Calculated properties

| formula | symmetry | case | method | remark | result | experimental value |
|---|---|---|---|---|---|---|
| Bi8Se3P | P3m1, #156 | - | rVV10 | - | density of states within about 0.4 eV of the Fermi energy 0.555 states/eV per atom | - |
| calcium aluminum carbide (CaAl2C2) | P2/m, #10 | - | GGA-PBE | without LO-TO splitting | maximum zone-center phonon frequency (no LO-TO splitting) 864 1/cm | - |
| cobalt palladium telluride (Co3PdTe4) | P2/m, #10 | -3.6% biaxial strain in the (100) plane | DFT-LDA | doubtful | density of states within about 0.2 eV of the Fermi energy 0.961 states/eV per atom | - |
| calcium cadmium arsenide (CaCd2As2) | P-3m1, #164 | - | GGA-PBEsol | - | mean atomic volume 23.6 Å³/atom | volume = 23.99 Å³/atom (diffraction) |
| zinc-blende GaP | F-43m | +1.5% shear strain between [110] and [001] | PBE+D3(BJ) | - | hole effective mass (harmonic mean over directions) 0.226 m0; strain-induced change in total energy 0.893 meV atom⁻¹; τ_shear 1.022 GPa | unstrained GaP (F-43m): hole mass = 0.67 m_e (300 K) |
| hafnium titanium silicide (HfTi3Si4) | Pmmm, #47 | - | WC | - | heat of formation -0.57 eV/atom | - |
| TaWCN | Cm, #8 | - | rVV10 | doubtful: it includes the strain energy of another functional's geometry | heat of formation -0.55 eV/atom | - |
| InGa4Al3N8 | Cm | - | GGA-PBEsol | - | computed min. direct gap 1.774 eV | - |